Simulation summary

CrFeCo4Ge2 (chromium iron cobalt germanide) (R-3m), (0001) biaxial strain, ε = +1% | PET-OMat-S (machine-learned potential) | volume per atom: 12 A^3/atom
Cu2NiPbS4 (I-4), -1.6% uniaxial strain along [001] | DFT (PBEsol) | density of states N(E) averaged over approximately EF ± 0.2 eV: 0.646 states/eV per atom
orthorhombic tridymite (SiO2) (C2221), (001) biaxial strain, ε = -1% | PET-OMAD-S (machine-learned potential) (remark: without LO-TO splitting) | highest-frequency Γ mode without LO–TO splitting: 1233 cm-1 [experiment: unstrained SiO2 (P42/mnm): highest zone-centre phonon 966.2 cm⁻¹ (Raman)]
Ta3SiC4 (P-43m), +3% strain applied along the [001] axis | rev-vdW-DF2 | density of states N(E) averaged over approximately EF ± 0.2 eV: 0.560 states/eV per atom